C40 NbSi2: calculated and measured properties

### Lattice constant c
| source | value | notes |
|---|---|---|
| HSE06+D3 | 6.489 Å | calculated |
| revPBE+D3 | 6.507 Å | calculated |
| LDA | 6.534 Å | calculated |
| r2SCAN0 | 6.547 Å | calculated |
| r2SCAN | 6.576 Å | calculated |
| PBEsol | 6.57 Å | calculated |
| PBE | 6.611 Å | calculated |
| PBE0 | 6.562 Å | calculated |
| revPBE | 6.632 Å | calculated |
| OFR2 | 6.578 Å | calculated |
| r2SCAN-L | 6.578 Å | calculated |
| optB86b-vdW | 6.606 Å | calculated |
| HSE06 | 6.531 Å | calculated |
| LAK | 6.598 Å | calculated |
| expt. | 6.576 Å | CrSi2 type (C40), X-ray diffraction |
| expt. | 6.57 Å | CrSi2 type |

### Lattice constant a
| source | value | notes |
|---|---|---|
| vdW-DF3-opt2 | 4.802 Å | calculated |
| MS2 | 4.788 Å | calculated |
| PBE | 4.812 Å | calculated |
| HSE06 | 4.778 Å | calculated |
| PBE0 | 4.774 Å | calculated |
| optB88-vdW | 4.84 Å | calculated |
| LAK | 4.823 Å | calculated |
| r2SCANh | 4.779 Å | calculated |
| OFR2 | 4.787 Å | calculated |
| HSEsol | 4.751 Å | calculated |
| PBEsol | 4.77 Å | calculated |
| r2SCAN | 4.794 Å | calculated |
| LDA | 4.745 Å | calculated |
| revPBE | 4.829 Å | calculated |
| expt. | 4.78 Å | hexagonal |
| expt. | 4.797 Å | CrSi2 type |
| expt. | 4.79 Å | hexagonal, powder, X-ray diffraction |

### Lattice thermal conductivity at 300 K
| source | value | notes |
|---|---|---|
| r2SCAN | 24 W/(m K) | calculated |
| expt. | 16.6 W/(m K) | thermal conductivity, 293 K |

### C13
| source | value | notes |
|---|---|---|
| PBEsol | 82.54 GPa | calculated |
| PET-MAD-S 1.6 (machine-learned potential) | 75 GPa | calculated |
| PBE | 77.91 GPa | calculated |
| r2SCAN | 81.5 GPa | calculated |
| MACE-MPA-0 (machine-learned potential) | 155.2 GPa | calculated |
| expt. | 88.3 GPa | single crystal, resonant ultrasound spectroscopy |

### Plasma energy
| source | value | notes |
|---|---|---|
| r2SCAN | 3.47 eV | calculated |
| r2SCAN, from the Fermi surface | 3.44 eV | calculated |
| r2SCAN, from the optical spectrum | 3.44 eV | calculated |
| r2SCAN+rVV10, from the optical spectrum | 3.45 eV | calculated |
| expt. | 2.3 eV | Drude fit to optical constants |

### C33
| source | value | notes |
|---|---|---|
| MACE-MPA-0 (machine-learned potential) | 475.3 GPa | calculated |
| PBE | 441.1 GPa | calculated |
| PBEsol | 470.2 GPa | calculated |
| r2SCAN | 467 GPa | calculated |
| PET-MAD-S 1.6 (machine-learned potential) | 395.3 GPa | calculated |
| expt. | 468 GPa | single crystal, resonant ultrasound spectroscopy |